First-principles data

Q: What does r2SCAN+D3(BJ) give for CSi₃O₈ [#12]?
A: The mean electron mass is 0.78 electron masses.

Q: What does PBEsol give for NaAgCl2 [P4/mmm] (remark: without LO-TO splitting)?
A: The top optical phonon is 219 cm⁻¹.

Q: What does WC give for InAlO₃ [#160] (remark: doubtful)?
A: The hole mass (harmonic mean over directions) is 1.493 m_e.

Q: What does WC give for TiSi [Cmmm] (+2% uniaxial strain along [010])?
A: The density of states within about 0.2 eV of the Fermi level is 0.621 states/eV per atom.

Task: estimate the LDA result for Al [I-43d].
Answer: theoretical band gap 0.00 eV
As measured, Al (phase not stated) has a band gap of 0 eV (a metal, no gap).

Q: What does rSCAN give for HfSn₂GeO₈ [#8] (remark: doubtful: it includes the strain energy of another functional's geometry)?
A: The energy of formation is -2.29 eV per atom.

Q: What does PBEsol give for Sr₂RuSnO₆ [#87]?
A: The energy of formation is -2.07 eV per atom.

Task: estimate the HSE06 result for BaSrZrTiO₆ [#25] (-0.75% uniaxial strain along [001]).
Answer: theoretical smallest direct gap 3.995 eV

Task: estimate the r2SCAN+rVV10 result for Ti2CN [R-3m].
Answer: volume 9.7 Å³ per atom

Q: What does PBE+U give for CdZnVO4 [P4322]?
A: The lattice constant a is 6.276 Å and the lattice constant c is 8.629 Å.

Q: What does LDA give for Y₂In₃GaN₆ [#25] (at 4 GPa)?
A: The density of states within about 0.4 eV of the Fermi level is 0.051 states/eV per atom.

Task: estimate the vdW-DF-cx result for WMoN₂F₂ [#187].
Answer: volume 11.9 Å³ per atom

Task: estimate the r2SCAN+D3(BJ) result for Al4Se3S [P3m1] (+1.6% biaxial strain in the (0001) plane).
Answer: strain normal to the (0001) plane -0.845 %

Q: What does SCAN give for MnTe [#225] (remark: not the ground state)?
A: The density of states within about 0.2 eV of the Fermi level is 0.415 states/eV per atom, the mean Fermi velocity is 7.053 10⁵ m/s, the spin polarisation near the Fermi level is 2.02 % and the largest spin moment on one atom is 4.329 μB.
Experimentally, MnTe (NiAs type, P63/mmc) has an ordered moment of 5 μB (for Mn).

Q: What does LDA give for a 2D sheet of Zr₄S₅Se₃?
A: The hole mass (harmonic mean over directions) is 0.201 m_e.

Q: What does LDA give for full-Heusler Ni₂MnSn?
A: The net moment is 0.94 μB per atom.
Experiment gives it a saturation moment per atom of 1 μB (L2_1 Heusler, 3 K, SQUID M(H) extrapolated from 7 T).

Q: What does PBE give for Zn2STe [P-4m2] (-0.75% biaxial strain in the (110) plane)?
A: The mean electron mass is 0.12 electron masses.

Q: What does PBEsol give for TaVS₅ [#6]?
A: The volume is 20.0 Å³ per atom.

Q: What does PET-OMAD-S+D3(BJ) (machine-learned potential) give for Ga2SeS [R3m]?
A: The lowest optical phonon at the zone centre (negative if imaginary) is 56.73 cm⁻¹.

Task: estimate the PBEsol result for CdMnTe₂ [#31] (remark: not the ground state).
Answer: energy of formation -0.13 eV per atom

Q: What does PBEsol give for CoFe [Pm-3m]?
A: The density of states within about 0.2 eV of the Fermi level is 0.754 states/eV per atom, the mean Fermi velocity is 3.385 10⁵ m/s, the spin polarisation near the Fermi level is -63.72 % and the largest spin moment on one atom is 2.684 μB.
Measurements on it find an ordered moment of 3 μB (B2, for Fe, ordered alloy, approximate value, polarised neutron diffraction).

Q: What does PBEsol give for TiPdTe₂S₂ [#10]?
A: The energy of formation is -0.58 eV per atom.

Task: estimate the PBE+U result for Li₂Ti₇V₂O₁₉ [#12].
Answer: lattice constant a 12.28 Å, lattice constant b 3.814 Å, lattice constant c 15.73 Å and β of the conventional cell 104.4 °

Task: estimate the PBE result for a sheet of BiScTe3.
Answer: mean distance to the nearest neighbour 2.982 Å, height between the outermost atoms 7.209 Å, lattice constant a 4.298 Å and mean distance from the Sc site to its 6 nearest neighbours 2.980 Å